First-principles data

According to vdW-DF, α-mercury sulfide (shear strain of +3% between the [11̄00] and [112̄0] directions) has a CBM effective mass of 0.44 mₑ. In the lab, unstrained HgS (zinc blende, F-43m) shows an electron mass of 0.05 m_e. According to LDA, L12 Fe₃Ge (uniaxially strained by +2% along [001], zero transverse strain) has an orbital magnetic moment of the most magnetic element of 0.078 μB, a strain energy of 1.853 meV/atom and a stress along the uniaxial loading direction (positive for tension) of 4.902 GPa. According to EAM (force field), Ti₅Cu₇ (P3̄m1) has an arithmetic mean of the Voigt and Reuss shear moduli of 37.83 GPa, a VRH Young's modulus of 102.4 GPa, a c11 of 186.1 GPa, a c12 of 86.37 GPa, a c13 of 80.27 GPa and a c33 of 182.1 GPa. According to PET-OMat-S (machine-learned potential), Gd₂MoO₂ (I4/mmm) has a lowest optical-branch frequency at the BZ center (negative for an imaginary mode) of 71.64 1/cm. According to HSE06+D3(BJ), 1T-titanium ditelluride has a computed band gap of 0.00 eV. In experiments on TiTe2 (P-3m1), the band gap is 0 eV (metallic, no gap). According to r2SCAN, defect chalcopyrite cadmium aluminum selenide (I4̄) ((001)-plane biaxial strain: +1.6%, cell clamped out of plane) (remark: doubtful) has a hole effective mass (harmonic mean over directions) of 1.893 mₑ. At the PBEsol+U level, GdSn₃ (P4/mmm) (ε_[110] = -1.5%, uniaxial) shows a near-Fermi-level density of states (DOS, window half-width ≈ 0.4 eV) of 0.480 states/eV per atom and a maximum atom-resolved spin moment of 6.944 μB. At the HSE06+D3 level, ScOI (C2/m) (-2% biaxial strain in the (100) plane) shows a computed smallest direct gap of 3.452 eV, a strain energy of 9.533 meV/atom and a mean in-plane stress σ_∥ (positive = tensile) of -3.371 GPa. According to r2SCAN, WP2 (C2/m) (+3.38% shear strain between [010] and [100]) has a near-Fermi-level density of states (DOS, window half-width ≈ 0.2 eV) of 0.269 states/eV per atom, a strain energy of 6.392 meV/atom and a shear component of the stress tensor of 4.127 GPa. At the PBEsol level, Pb3Nb2TiO9 (P-3m1) (on the lattice of Ba3Nb2TiO9) shows an incompressibility of 163 GPa. At the MACE-MPA-0 (machine-learned potential) level, TiMoPt₄ (Pmmm) (remark: without LO-TO splitting) shows a highest-frequency Γ mode without LO–TO splitting of 223 1/cm. At the HSE06 level, CuAgSbO₃ (Pc) (10 GPa) shows a computed smallest direct gap of 2.709 eV. At the vdW-DF-C09 level, NiAu₅Ag₂ (I4/mmm) shows a near-Fermi-level density of states (DOS, window half-width ≈ 0.2 eV) of 0.407 states/eV per atom. At the mTASK level, Ba₂TlNbO₆ (Fm3̄m) shows a computed band gap of 2.98 eV. According to r2SCAN+SOC, FeCo₂Ir₂ZnGa₂ (P4mm) has a net magnetic moment μ of 0.65 μB/atom. According to SevenNet-0 (machine-learned potential), CeCu2Si2 (I4/mmm) has a cell volume per atom of 16.3 A^3/atom. Experiment gives it a volume of 16.59 Å³/atom (198 K, diffraction).